First-principles data

O5Y2Zn2 (space group Pca21); r2SCAN; calculated minimum direct band gap 1.63 eV
As4BeCdSn2 (space group I-42m); HSE06; calculated minimum direct band gap 0.67 eV
Ir3O12Rb2Ti (space group R-3m); HSE06; calculated minimum direct band gap 0.64 eV
Cu4Li22O13 (space group C2/m); HSE06; calculated minimum direct band gap 3.33 eV
Zr7O10(NO)F9 (space group P3c1); HSE06; calculated minimum direct band gap 1.39 eV; ρ 4.32 g/cm³; energy above the lowest-energy combination of other phases 184 meV per atom
I2N2O2Zr3 (space group P-3m1); r²SCAN+rVV10; calculated minimum direct band gap 2.17 eV
chalcopyrite CdSiAs2 (space group I-42d); HSE06; calculated minimum direct band gap 1.51 eV; vs experiment: band gap = 1.55 eV (chalcopyrite, 298 K, direct)
BiF7Ga2O (space group Imm2); HSE06; calculated minimum direct band gap 6.02 eV
Al6O16TaV3 (space group P-1); HSE06; calculated minimum direct band gap 2.85 eV; ρ 5.14 g/cm³; energy above the lowest-energy combination of other phases 45 meV per atom
NaO3Os (space group R-3); HSE06; calculated minimum direct band gap 2.45 eV; vs experiment: NaO3Os (Pnma): band gap = 0.1 eV (extrapolated to 0 K, by optical conductivity)
Sc2MoN3 (space group C222); HSE06; calculated minimum direct band gap 1.58 eV
In2S5Zn2 (space group Cm), no spin; r²SCAN+rVV10; calculated minimum direct band gap 1.53 eV; vs experiment: In2S5Zn2 (IIIa, R3m): band gap = 2.5 eV (300 K, direct, E perpendicular to c, reflection)
N4NiWZr (space group P-1); r2SCAN; calculated minimum direct band gap 0.83 eV
CsNiO2 (space group P41212); HSE06; calculated minimum direct band gap 3.13 eV; ρ 5.20 g/cm³
calcium thioaluminate (space group Pc); r²SCANh; calculated minimum direct band gap 4.97 eV; ρ 2.21 g/cm³; energy above the lowest-energy combination of other phases 67 meV per atom; vs experiment: CaAl2S4 (Fddd): band gap = 4.83 eV (single crystal, 13 K, optical absorption)
B3C3La (space group Pm-3n); HSE06; calculated minimum direct band gap 2.51 eV; calculated E_gap with SO coupling 1.25 eV
MnBr2 (space group P-3m1); r²SCAN+U+rVV10; calculated minimum direct band gap 3.67 eV; vs experiment: MnBr2 (P-3m1): band gap = 5.1 eV (film, 2 layers, 1.7 K, scanning tunnelling spectroscopy)
Ba2H12MgN6 (space group R-3); HSE06; calculated minimum direct band gap 4.13 eV
KCuS (space group P63/mmc); HSE06; calculated minimum direct band gap 1.73 eV
Fe2S4Zn (space group Pc); HSE06; calculated minimum direct band gap 2.24 eV
FeGeLiO4 (space group Pc); r²SCAN+U; calculated minimum direct band gap 3.45 eV
ISV (space group P21/m); HSE06; calculated minimum direct band gap 1.03 eV
Mg5VO6 (space group R-3m); HSE06; calculated minimum direct band gap 3.50 eV
Mg2Si3Te6S2 (space group C2); HSE06; calculated minimum direct band gap 2.35 eV; calculated E_gap with SO coupling 2.25 eV